Calculations on hexagonal Ag13 N11 Ta12 [P-6m2] with DFT (r2SCAN) yield a formation energy of -0.8 eV per atom.

Calculations on orthorhombic B1 Nd1 Ni4 [Imma] with DFT (r2SCAN) yield a formation energy of -0.4 eV per atom.

With DFT-PBEsol, we obtain for orthorhombic Ga2 Ta1 Zn1 [Cmmm] a formation energy of -0.1 eV per atom.

With DFT (r2SCAN), we obtain for metamunirite (sodium metavanadate) a formation energy of -2.5 eV per atom. As measured, NaVO3 (monoclinic, C2/c) has a formation enthalpy of -1191.6 kJ/mol (298 K).

Calculations on monoclinic Hf2 N6 Sc1 Ti3 [C2/m] with DFT (r2SCAN) yield a formation energy of -2.0 eV per atom.

Calculations on monoclinic Ga1 Hf6 N3 [P2₁/m] with DFT (r2SCAN) yield a formation energy of -1.3 eV per atom.

Calculations on orthorhombic Cu2 Si1 Sr1 [Cmcm] with DFT (r2SCAN) yield a formation energy of -0.2 eV per atom.

Calculations on orthorhombic Ba1 Pd2 Y1 [Pmmn] with DFT (r2SCAN) yield a formation energy of -0.7 eV per atom.

With r²SCAN+rVV10, we obtain for hexagonal Na1 Nb1 Te2 [P6₃/mmc] a formation energy of -0.8 eV per atom.

With DFT (r2SCAN), we obtain for cubic Ga1 Mo6 Rh1 [Pm-3] a formation energy of -0.1 eV per atom.

Calculations on NaLaS2 [R-3m] with DFT (r2SCAN) yield a formation energy of -2.1 eV per atom.

With DFT (r2SCAN), we obtain for monoclinic Fe1 Mn3 N6 Ta2 [P2₁] a formation energy of -0.8 eV per atom.

Calculations on rhombohedral C1 In1 Zr2 [R-3m] with DFT (r2SCAN) yield a formation energy of -0.8 eV per atom.

Calculations on famatinite-type Cu₃AsSe₄ with DFT (r2SCAN) yield a formation energy of -0.2 eV per atom. In the lab, it shows a formation enthalpy of -150 kJ/mol (at 298 K, by electromotive force measurements).

With PBE0, we obtain for monoclinic Al1 Ca1 Li2 Lu1 Mg1 N4 [P2₁/c] a formation energy of -1.1 eV per atom.

With DFT (r2SCAN), we obtain for trigonal Ba1 Hf6 S24 Sb4 Ta2 [P-31m] a formation energy of -1.3 eV per atom.